Computed values

Sn₂Sb₂Te₅ (P-1, no. 2) / PBEsol / cell volume per atom 32.2 Å^3/atom
AlBNSb (Pmm2, no. 25), keeping the AlBNAs lattice / r²SCAN / density of states N(E) averaged over approximately EF ± 0.2 eV 0.182 states/eV per atom / mean Fermi speed 8.422 10⁵ m/s
LiBiO₂ (R-3m, no. 166) / LAK / computed band-gap energy 1.80 eV
BeBr2 (P3121) / PBE / cell volume per atom 26.8 Å^3/atom [experiment: BeBr2 (Ibam): volume 26.77 Å³/atom (diffraction)]
SiGe (Cm, no. 8) / LDA / cell volume per atom 20.6 Å^3/atom
KCrAs₂S₇ (C2, no. 5) / HSE06 / computed band-gap energy 2.11 eV
Ga₂SeS, 2D form / HSE06@PBE / computed band-gap energy 2.84 eV
Ti₂HfCN₂ (Imm2, no. 44) / LDA / density of states N(E) averaged over approximately EF ± 0.2 eV 0.361 states/eV per atom
WRu2Co (P4/mmm) / MACE-MPA-0 (machine-learned potential) / elastic constant C44 190.5 GPa / νH 0.289 / isotropic aggregate VP 6.145 km s⁻¹ / vt (polycrystal) 3.347 km s⁻¹ / elastic Debye temperature θD 466.7 K
WSe₃ (P-42₁m, no. 113) / rev-vdW-DF2 (remark: doubtful) / E_f 0.09 eV per atom
GaN (P6₃/mmc, no. 194) / revPBE (remark: doubtful: it includes the strain energy of another functional's geometry) / ΔE relative to the WZ phase 621.0 meV per atom
NbN (I4₁md, no. 109), under biaxial strain of -2% in the (100) plane / PBE / lattice parameter c 10.12 Å / density 8.377 g/cm^3 / average nearest-neighbour interatomic distance 2.208 Å / smallest first-neighbour distance of nitrogen 2.207 Å / distance from nitrogen to the furthest atom in its first coordination sphere 2.249 Å / lattice strain Δd/d0 of the (100) planes 0.887 % [experiment: unstrained NbN (fcc, Fm-3m): density 8.47 g/cm³]
Pb3ZrTi2O9 (Cmm2), at 5 GPa / PBE (remark: doubtful) / lattice parameter b 16.79 Å / smallest first-neighbour distance of zirconium 1.986 Å / dilatation ΔV/V -7.603 %
Sb₂AlGaN₄ (Pm, no. 6) / SevenNet-l3i5 (machine-learned potential) (remark: without LO-TO splitting) / highest Γ-point phonon frequency 720 cm⁻¹
LiTaSe₃ (R-3c, no. 167) / r²SCAN (remark: doubtful) / density of states N(E) averaged over approximately EF ± 0.2 eV 0.053 states/eV per atom
Ti₂GaAl (Cmmm, no. 65), ε_[010] = -0.75%, uniaxial / PBE / softest optical mode frequency at q = 0 (negative if unstable) 119.0 cm⁻¹